MACE-MPA-0 (machine-learned potential) predicts that NiPtIr$_2$ in Cmcm has a shear modulus (VRH average) of 122.6 GPa, a VRH Young's modulus of 324.2 GPa, an energy difference ΔE with respect to the I$\bar{4}$m2 phase of 58.48 meV atom⁻¹, a VRH Poisson's ratio of 0.322, a v$_L$ (polycrystal) of 4.973 km/s and a transverse wave speed c$_T$ in a polycrystalline solid of 2.547 km/s.
In experiments on HgSe (F-43m), the shear modulus is 14.8 GPa (isotropic average of measured elastic constants). AM05 predicts that wurtzite HgSe in P6$_3$mc has a shear modulus (VRH average) of 11.46 GPa, a VRH Young's modulus of 32.01 GPa, an elastic stiffness constant C$_{11}$ of 69.29 GPa, an elastic stiffness constant C$_{12}$ of 48.76 GPa, an elastic stiffness constant C$_{13}$ of 38.15 GPa and an elastic stiffness constant C$_{33}$ of 75.61 GPa.